{"compound": "CoMoAs2", "space_group": "P6_3/mmc, #194", "method": "MACE-MPA-0 (machine-learned potential)", "mean atomic volume [Å^3/atom]": 15.1}
{"compound": "Cs6TeSe5", "space_group": "P31m", "method": "DFT-PBEsol", "mean atomic volume [Å^3/atom]": 43.4}
{"compound": "CdHgTe2", "space_group": "P4/mmm, #123", "system": "superlattice period 3 + 3", "method": "PET-OMat-S (machine-learned potential)", "mean atomic volume [Å^3/atom]": 29.3}
{"compound": "Zr2CuAsP", "space_group": "P3m1, #156", "system": "superlattice period 2 + 2", "method": "PET-MAD-S 1.6 (machine-learned potential)", "mean atomic volume [Å^3/atom]": 17.3}
{"compound": "CaCu2Sn2", "space_group": "C2/m, #12", "method": "PET-MAD-S 1.6 (machine-learned potential)", "mean atomic volume [Å^3/atom]": 21.1}
{"compound": "Sr2AgMg", "space_group": "P2_1/m, #11", "method": "DFT-PBEsol", "mean atomic volume [Å^3/atom]": 33.9}
{"compound": "cubic perovskite KTaO3", "method": "SCAN", "mean atomic volume [Å^3/atom]": 12.6, "experiment": "volume = 12.69 Å³/atom (298 K, diffraction)"}
{"compound": "AcHFI", "space_group": "R3m, #160", "method": "PET-MAD-S 1.6+D3(BJ) (machine-learned potential)", "mean atomic volume [Å^3/atom]": 22.7}